## Si: silicon with 2 Si added, in charge state +2, structure 15f3ba
r2SCAN meta-GGA results
energy from the start: -0.88 eV

## BeRh3Pa (Pm-3m), (211) face
r2SCAN meta-GGA results
work function: 4.17 eV

## ReTeSe (P-1)
r2SCAN+rVV10 results
net magnetic moment: 0.00 μB per atom

## Ga2Fe (I4/mmm)
r2SCAN meta-GGA results
formation energy: 0.05 eV per atom

## K2TiF6 (P63mc)
r2SCAN meta-GGA results
net magnetic moment: 0.00 μB per atom

## HF assisted by trifluoroacetic acid at T = 180 °C and P = 1000 Pa
PBE-D3 results
remark: the pressure is the additive's, beside 1,000 Pa of HF
helper's share of the nitride's rate: 0.90
helper's saddle energy on oxide: 0.03 eV
log10 of the nitride's etch rate in nm/min: 0.51
log10 of the selectivity for nitride: 5.32

## AlGa4As5 (Cmc21)
DD-RSH-CAM with spin-orbit coupling results
theoretical band gap: 1.68 eV
measured: Al0.2Ga0.8As (alloy, F-43m): band gap 1.76 eV (film, low temperature, -400 mV bias, photocurrent onset)

## Na7O2Cl3 (Immm)
HSE06 hybrid DFT results
theoretical least direct gap: 3.43 eV

## ScSbO4 (I41md)
HSE06 hybrid DFT results
theoretical band gap: 3.04 eV

## Sr2MgGe2O7 (P-421m)
PBEsol ΔSCF, scaled to measurement results
estimated energy of Ce³⁺'s lowest 4f-5d absorption: 3.57 eV

## Al2Cu2SeS3 (Pm)
r2SCAN+rVV10 results
density: 3.90 g/cm³
energy above competing phases: 16 meV/atom
cohesive energy: 4.36 eV/atom

## Pt/Pd/Re(0001) surface (T = 150 °C)
RPBE energies in a Boltzmann average over cells with 0 to 3 CO results
CO coverage: 0.25 ML

## Rb2CsBN2 (Cmcm)
r2SCAN+rVV10 results
volume: 23.1 Å³ per atom

## WSeS (P-3m1)
r2SCAN+D4 results
density: 8.37 g/cm³
energy above competing phases: 11 meV/atom

## BaLa3Ru2 (P6/mmm)
r2SCAN meta-GGA results
net magnetic moment: 0.00 μB per atom

## HfO2: polar orthorhombic HfO2 with 1 C and 1 La added, and 1 Hf and 2 O removed, in charge state +1, structure 6b44ff
r2SCAN meta-GGA results
energy from the start: -0.87 eV

## CuCaSb (P4/nmm)
r2SCAN meta-GGA results
volume: 22.9 Å³ per atom
measured: CuCaSb (P63/mmc): volume 23.29 Å³/atom (diffraction)

## YNbN2Cl2 (I4mm)
HSE06 hybrid DFT results
theoretical least direct gap: 2.37 eV

## Y(TeO3)F (P21/m)
r2SCAN+rVV10, averaged at 300 K results
mean hole mass: 2.05 mₑ

## LaPt4B4 (P42/n)
r2SCAN meta-GGA results
density: 12.82 g/cm³
energy above competing phases: 116 meV/atom
cohesive energy: 6.27 eV/atom
states at Fermi level: 0.25 per eV per atom

## ZnYCsSe3 (Cmcm)
r2SCAN meta-GGA results
volume: 30.5 Å³ per atom
measured: volume 29.82 Å³/atom (153 K, diffraction)

## Si5Ge3/GaIn3As4 heterostructure with a cation-first interface and −1.2% strain in GaIn3As4
DFT (PBEsol) results
size of the barrier's strain: 6.95 %

## Pd2MgSb (Fm-3m), (331) face
r2SCAN meta-GGA results
surface energy: 0.93 J/m²

## TlLaTeSe (P3m1)
r2SCAN+rVV10 results
volume: 34.9 Å³ per atom